According to r2SCAN meta-GGA, LaRh<sub>2</sub>Ga<sub>2</sub> [P4/nmm, no. 129] has a magnetic moment of 0.0 μB per atom.
According to r2SCAN meta-GGA, Sc2Cu2In [P4/mbm] has a density of 6.16 g/cm³, an energy above competing phases of -36 meV/atom, a cohesive energy of 4.07 eV/atom and a states at Fermi level of 0.69 per eV per atom.
According to r2SCAN meta-GGA, OsPtSi(3 0 1) [Pnma, no. 62] has a surface energy of 2.2 J/m².
At the r2SCAN meta-GGA level, YAuSi(0001) [P6<sub>3</sub>/mmc, no. 194] shows a surface energy of 1.5 J/m².
At the r2SCAN+rVV10 level, the (110) surface of LaNiSi [Cmce] (no spin) shows a surface energy of 1.3 J/m².
According to r2SCAN+U, scaled to measurement, double perovskite Ca<sub>2</sub>ZnTeO<sub>6</sub> has an energy of Mn²⁺'s emission from r2SCAN+U of 1.91 eV.
According to r2SCAN+rVV10, the (001) surface of La3ScSb2 [P-4m2] has a surface energy of 0.7 J/m².
According to HSE06 defect energies in mass-action equilibrium, a crystal of Cu<sub>2</sub>O grown at anion share 1 and a temperature of 670 °C, with sodium doping of 10^17.5 per cm³ (remark: an upper limit) has a log10 of the compensating charge per cm³ of 12.
At the r2SCAN meta-GGA level, Mg<sub>2</sub>Pt<sub>2</sub>BiSb [I-42d, no. 122] shows a formation energy of -0.7 eV per atom.
According to HSE06, with the vacuum from r2SCAN+rVV10, PbLaCuS<sub>3</sub>(0 0 1) [Pnma, no. 62] (against: CdTe) has an ionisation energy by HSE06 of 5.53 eV and an electron affinity by HSE06 of 3.23 eV.
According to r2SCAN meta-GGA, AcPdGaSi2 [I4mm] has a volume of 20 Å³ per atom.
According to r2SCAN+rVV10, the (10-11) surface of KCoS2 [R-3m] (no spin) has a surface energy of 0.6 J/m².
At the r2SCAN meta-GGA level, Lu<sub>3</sub>CoGa<sub>5</sub> [P-62m, no. 189] shows a magnetic moment of 0.0 μB per atom.
According to DFT (PBEsol), the carbon face of cubic SiC(111) functionalized with an equimolar monolayer of CN, fluorine and phosphorus has a grafting energy of 0.554 eV per site.
According to r2SCAN meta-GGA, Sr<sub>4</sub>PtO<sub>6</sub> [R-3c, no. 167] has a volume of 15 Å³ per atom. In experiments on Sr4PtO6 (R-3c), the volume is 14.81 Å³/atom (diffraction).
At the r2SCAN meta-GGA level, InTaS<sub>2</sub> [P-6m2, no. 187] shows a formation energy of -1.0 eV per atom.